ZrHf$_3$N in Pm$\bar{3}$m, No. 221 by r²SCAN -> a-axis lattice constant 4.500 angstrom, crystal density 11.67 g/cm³, mean nearest-neighbour distance 2.436 angstrom
RuAl2 in Fddd, at 8 GPa by GGA-PBEsol -> a-axis lattice constant 4.638 angstrom, b lattice parameter 7.852 angstrom, c lattice constant 8.671 angstrom, crystal density 6.522 g/cm³, mean nearest-neighbour distance 2.536 angstrom, minimum first-shell coordination distance d$_{min}$ of Ru 2.536 angstrom; vs measured: RuAl2 (Fddd): a = 4.715 Å (on the paper's own axes); RuAl2 (Fddd) at ambient pressure: density 6.206 g/cm³ (X-ray)